Simulation summary

With DFT (PBEsol), we obtain for the (100) surface of ScPtCu in I4mm (film 5.0 angstroms in thickness) a surface energy σ of 2.0 J/m2.

With vdW-DF-C09, we obtain for CaRhO3 in Cmcm a net magnetization of 0.0 μ_B/atom.

With DFT-LDA, we obtain for a neutral In vacancy in Ti2InS in R3m (28-atom cell) a density of electronic states g(E) within roughly 0.4 eV on either side of the Fermi level of 0.862 states/eV per atom.

Calculations on ordered CdGe0.5Si0.5P2 in I-4 with hybrid DFT (HSE06) yield a calculated electronic band gap of 2.1 eV.

With DFT (r2SCAN), we obtain for the (010) surface of La3Bi7 in Cmmm (film 13.1 angstroms in thickness) a density of electronic states g(E) within roughly 0.2 eV on either side of the Fermi level of 0.516 states/eV per atom.

Calculations on the (101) surface of MoFe4 in I4/m (7.9 Å film) with optPBE-vdW (remark: doubtful: it includes the strain energy of another functional's geometry) yield a surface energy σ of 2.8 J/m2.

Calculations on the (100) surface of MoCoNi2Si5 in Imm2 (film 7.6 angstroms in thickness) with DFT (r2SCAN) yield a surface energy σ of 1.7 J/m2.

With vdW-DF2, we obtain for a thin (110)-oriented layer of MnPd4Cu4 (thickness ≈ 11 Å, indices referred to the ordered cell, Au substituted for the outermost Cu) a net magnetization of 0.5 μ_B/atom.

With DFT (PBEsol), we obtain for the (001) surface of silver antimony disulfide in P2/c (film 5.4 angstroms in thickness) a calculated Eg (direct) of 0.873 eV. Measurements on bulk AgSbS2 (miargyrite, monoclinic, Cc) find a band gap of 1.72 eV (powder, diffuse reflectance spectroscopy).

Calculations on a neutral Ga_Hf center (site 2 of 2) in Hf4CuGaC2 in P-6m2 (32-atom supercell, elemental reference states) with DFT (PBEsol) yield a formation energy of 2.0 eV.

Calculations on a neutral V_Si center in GdCo2Si2 in I4/mmm (simulation box of 40 atoms) with DFT (PBEsol) yield an average displacement of first-nearest-neighbor atoms away from the defect site of -0.024 Å and a maximum host-atom displacement of 0.071 Å.

Calculations on the (110) surface of ordered IrIn0.2Ga0.8 in P4/mmm (film 6.3 angstroms in thickness) with DFT (r2SCAN) yield a vacuum work function of 4.9 eV.

Calculations on a neutral H interstitial in MgCd4SeTe4 in Cm (30-atom cell) with DFT (PBEsol) (remark: doubtful: the moment doesn't fit the electron count, so bands are partly filled on this k-mesh) yield a total spin moment per cell of 0.889 μB and a highest spin moment of any atom of 0.075 μB.

With rev-vdW-DF2, we obtain for Hf2ScPt2Ag3 in Amm2 a density of electronic states g(E) within roughly 0.4 eV on either side of the Fermi level of 0.535 states/eV per atom.

Calculations on the (100) surface of ordered Cd0.5Zn0.5S in P-4m2 (film 5.9 angstroms in thickness) with DFT (PBEsol) yield a calculated electronic band gap of 1.9 eV.

Calculations on ordered CdTe0.5S0.25Se0.25 in Cm with PBEsol+D3(BJ) yield an atomic volume of 30 Å³/atom.

Calculations on a S_O center (site 1 of 3) in Ga2Al3O8 in C2/m (1-in-16 replacement) with DFT (r2SCAN) yield a density of electronic states g(E) within roughly 0.4 eV on either side of the Fermi level of 0.323 states/eV per atom.

Calculations on a neutral V_Hf center (site 1 of 2) in Hf3Ni4As4 in Fmm2 (simulation box of 33 atoms) with B1WC (remark: doubtful: a hybrid seldom loses a moment, so this one has probably kept a false state from its start) yield a calculated electronic gap between occupied and empty levels of 0.000 eV, a total spin moment per cell of 0.000 μB and a highest spin moment of any atom of 0.002 μB.

Calculations on Cd2HgS3 in Cmc21 with DFT-LDA (remark: doubtful: it includes the strain energy of another functional's geometry) yield a ΔHf of -0.5 eV per atom.

With hybrid DFT (HSE06), we obtain for the (10-11) surface of Ca4Se3 in R-3m (film 10.6 angstroms in thickness) (remark: doubtful: it includes the strain energy of another functional's geometry) a surface energy σ of 0.9 J/m2.

Calculations on the (110) surface of BaScAgS2Se in Cmcm (film 11.5 angstroms in thickness) with hybrid DFT (HSE06) yield a calculated electronic band gap of 2.4 eV.

Calculations on an Al_Mg center in MgGa2Se2Te2 in P1 (1-in-5 replacement) with hybrid DFT (HSE06) yield a calculated largest gap near EF of 2.172 eV and a calculated electronic gap between occupied and empty levels of 0.000 eV.

With HISS, we obtain for the (010) surface of ScCoP in Pnma (3.7 Å film) an ionization potential of 3.7 eV.

Calculations on a neutral V_O center (next to 2 Ta) in lead ferrotantalate in Amm2 (30-atom supercell, elemental reference states) with r2SCAN+rVV10 (remark: not the ground state; doubtful: it includes the strain energy of another functional's geometry) yield a formation energy of 5.2 eV.

With DFT (r2SCAN), we obtain for the (0001) surface of La3Co3Bi in P63/m (4.2 Å film) a density of electronic states g(E) within roughly 0.2 eV on either side of the Fermi level of 0.536 states/eV per atom and a highest spin moment of any atom of 0.000 μB.

Calculations on a neutral Ba vacancy in BaMg2Ag4 in I4/mmm (28-atom cell) with DFT (r2SCAN) yield a density of electronic states g(E) within roughly 0.4 eV on either side of the Fermi level of 0.346 states/eV per atom.

Calculations on Se substituting for O in Zr3O in R-3c (1 in 8) with HLE17 yield a density of electronic states g(E) within roughly 0.4 eV on either side of the Fermi level of 0.761 states/eV per atom.

With DFT (r2SCAN), we obtain for the (100) surface of Co3PdNi3 in I4mm (film 3.8 angstroms in thickness) a density of electronic states g(E) within roughly 0.2 eV on either side of the Fermi level of 0.872 states/eV per atom, a near-EF spin polarization of -69.37 % and a highest spin moment of any atom of 2.245 μB.

Calculations on the (11-20) surface of ordered Cs0.2Rb0.8I in R-3m (film 7.8 angstroms in thickness) with hybrid DFT (HSE06) yield a surface energy σ of 0.2 J/m2.

With DFT (r2SCAN), we obtain for Hf2Ti2Cr3N7 in R3m (remark: doubtful) a ΔHf of -1.4 eV per atom.

Calculations on CaCu2O4 in Pmna with DD-r2SCANH yield a calculated largest gap near EF of 2.695 eV and a calculated electronic gap between occupied and empty levels of 2.695 eV.

Calculations on Ti4Cu3 in P6/mmm with DFT-LDA yield a density of electronic states g(E) within roughly 0.4 eV on either side of the Fermi level of 1.215 states/eV per atom.